In experiments on AlN (F-43m), the highest zone-centre phonon is 646 cm⁻¹ (film, infrared spectroscopic ellipsometry).
Q: What does DFT-PBE give for aluminum nitride (AlN) (Fm-3m) (biaxially strained by -3% in the (001) plane, cell otherwise fixed) (remark: without LO-TO splitting)?
A: The top zone-centre optical mode is 561 cm⁻¹.

Q: What does DFT-PBEsol give for WMo (Cmmm)?
A: The V/N is 15.5 A^3/atom.